{"formula": "Np2N3", "sg": "Ia-3", "xc": "DFT-r2SCAN", "μ_N [μB]": -0.20}
{"formula": "Gd2TeO6", "sg": "P212121", "measured": "volume = 13.61 Å³/atom (diffraction)", "xc": "DFT-r2SCAN", "volume [Å³/atom]": 13.7}
{"formula": "Sr2MnTaO6", "sg": "C2/m", "xc": "r2SCAN+U", "mean atoms-in-molecules (AIM) basin volume for Sr [Å^3]": 15.8, "mean atoms-in-molecules (AIM) basin volume for Mn [Å^3]": 7.7, "mean atoms-in-molecules (AIM) basin volume for Ta [Å^3]": 8.8, "mean atoms-in-molecules (AIM) basin volume for O [Å^3]": 12.9}
{"formula": "SmErNCl3", "sg": "C2/m", "xc": "r2SCAN+rVV10", "hole effective mass along the b axis [m0]": 0.75}